1. LaRuNiP<sub>2</sub> (I-4m2): r²SCAN density of states within about 0.2 eV of the Fermi level 0.781 states/eV per atom, Drude plasma energy (mean over directions) 2.955 eV, Drude plasma energy (in the basal plane) 3.147 eV, Drude plasma energy (along c) 2.528 eV, resistivity times mean free path, ρλ (mean over directions) 16.54 10⁻¹⁶ Ω m², resistivity times mean free path, ρλ (in the basal plane) 15.24 10⁻¹⁶ Ω m²
2. LiO2Cl (Cmcm), at 3 GPa: r²SCAN+rVV10 volume 12.1 Å³/atom [measured: LiO2Cl (P42/ncm) at ambient pressure: volume = 14.35 Å³/atom (293 K, diffraction)]
3. wolframite InTaO4 (P2/c), +0.5% biaxial strain in the (001) plane: PBEsol energy relative to the unstrained cell 0.534 meV/atom, mean in-plane stress, positive in tension 1.408 GPa
4. calomel (HgCl): r²SCAN+D3(BJ) calculated smallest direct gap 3.337 eV
5. ZrTi<sub>2</sub>SSe<sub>5</sub> (P3m1): HSE06+D3(BJ) shear modulus (Hill average) 35.27 GPa, Young's modulus (Hill average) 84.04 GPa, elastic constant C11 132.0 GPa, elastic constant C12 25.20 GPa, elastic constant C13 13.86 GPa, elastic constant C33 64.97 GPa
6. PbZn<sub>3</sub>O<sub>4</sub> (P-4m2): WC electron effective mass 0.19 m_e
7. RhNi<sub>3</sub> (I4/mmm): PET-OMat-S (machine-learned potential) bulk modulus 200 GPa
8. BaIn<sub>2</sub>AgZn (I4mm), in the BaMg<sub>2</sub>AgZn lattice: HSE06 calculated band gap 0.00 eV
9. MgSnPbAs<sub>2</sub> (Cm): OFR2 (remark: doubtful: it includes the strain energy of another functional's geometry) energy of mixing from MgSn2As2 and MgPb2As2 in the R-3m structure 4.322 meV/atom
10. Mo<sub>3</sub>WIr<sub>2</sub>Ni<sub>2</sub> (Fmm2): r²SCAN volume 13.9 Å³/atom
11. HfSe<sub>2</sub> (R-3m), (0001) biaxial strain, ε<sub>∥</sub> = +3%, ε<sub>⊥</sub> = 0: r²SCAN+D3(BJ) energy relative to the unstrained cell 19.92 meV/atom, mean in-plane stress, positive in tension 3.966 GPa
12. Ni<sub>2</sub>Te (Cmcm), (010) biaxial strain, ε<sub>∥</sub> = +1.5%, ε<sub>⊥</sub> = 0: PBEsol+DMFT largest lasting moment of a d shell in the paramagnet 0.176 μB, largest instantaneous moment of a d shell 1.014 μB, mass enhancement of the quasiparticles 1.606
13. Al4N3P (P-43m): vdW-DF-cx lowest optical phonon at the zone centre (negative if imaginary) 232.3 cm⁻¹
14. Al<sub>3</sub>VO<sub>4</sub>Cl<sub>4</sub> (Fmm2), in the Sc<sub>3</sub>VO<sub>4</sub>Cl<sub>4</sub> lattice: r²SCAN+D3(BJ) (remark: without LO-TO splitting) highest zone-center phonon 607 cm-1
15. KLuO2 (P63/mmc): PBEsol (remark: without LO-TO splitting) highest zone-center phonon 499 cm-1
16. Zn<sub>4</sub>SSe<sub>3</sub> (Cm): r²SCAN lowest optical phonon at the zone centre (negative if imaginary) 58.03 cm⁻¹, mean electronic relative permittivity 6.160, long-wavelength refractive index (mean over directions) 2.482
17. GePb3C3Sn (R3m): HSE06 bulk modulus 41 GPa
18. PdP<sub>2</sub> (C2/c), -2.4% uniaxial strain parallel to [001]: GLLB-SC calculated smallest direct gap 1.274 eV
19. Pb<sub>2</sub>TiSe<sub>2</sub>S<sub>2</sub> (Fmm2): PBEsol+DMFT largest lasting moment of a d shell in the paramagnet 0.000 μB, largest instantaneous moment of a d shell 1.488 μB
20. ZnS (P63mc), +1% uniaxial strain along [1-100], other dimensions held: PBEsol energy relative to the unstrained cell 0.777 meV/atom, uniaxial stress, positive in tension 1.294 GPa
21. BeZnTe2 (P3m1): r²SCAN calculated band gap 2.13 eV
22. LaAgW<sub>2</sub>O<sub>8</sub> (I-4): PET-OMAD-S (machine-learned potential) shear modulus (Hill average) 16.99 GPa, Young's modulus (Hill average) 47.64 GPa, elastic constant C11 107.2 GPa, elastic constant C12 64.67 GPa, elastic constant C13 68.46 GPa, elastic constant C33 112.7 GPa
23. In<sub>5</sub>AlP<sub>4</sub>Sb<sub>2</sub> (P3m1), +0.75% uniaxial strain parallel to [1-100]: PBEsol lowest optical phonon at the zone centre (negative if imaginary) 24.43 cm⁻¹
24. Sc3CdGa2 (P4/mmm): PET-OMAD-S (machine-learned potential) shear modulus (Hill average) 34.08 GPa, Young's modulus (Hill average) 89.11 GPa, elastic constant C11 96.47 GPa, elastic constant C12 63.40 GPa, elastic constant C13 71.32 GPa, elastic constant C33 89.32 GPa
25. ZrAuIn (F-43m): HSE06 (remark: without LO-TO splitting) highest zone-center phonon 177 cm-1
26. FeNiP (P-62m), under +5.4% shear between [11-20] and [0001]: MS0 density of states within about 0.2 eV of the Fermi level 0.363 states/eV per atom, spin polarisation near the Fermi level 9.69 %, largest spin moment on one atom 1.871 μB
27. Ni2CuAl (Pmmm): LDA density of states within about 0.2 eV of the Fermi level 0.366 states/eV per atom, mean Fermi velocity 5.360 10⁵ m/s
28. Ga<sub>4</sub>GeSb<sub>2</sub>Te (I-42m): r²SCAN density 5.414 g/cm³, mean distance to the nearest neighbour 2.537 Å, lattice constant a 6.051 Å, lattice constant c 12.11 Å, mean distance from the Ga site to its 4 nearest neighbours 2.625 Å
29. NaSr<sub>2</sub>InI<sub>2</sub>Br<sub>4</sub> (P1), at 1 GPa: HSE06 volume 38.0 Å³/atom
30. Sn<sub>3</sub>GeS<sub>2</sub>Se<sub>6</sub> (P3m1), biaxially strained by -0.8% in the (0001) plane: MACE-MPA-0+D3(BJ) (machine-learned potential) volume 23.7 Å³/atom
31. BeZn4Te5 (R3m): PBEsol volume 26.7 Å³/atom
32. CaPt<sub>4</sub>Ag (F-43m): MS-B86bl density of states within about 0.2 eV of the Fermi level 0.543 states/eV per atom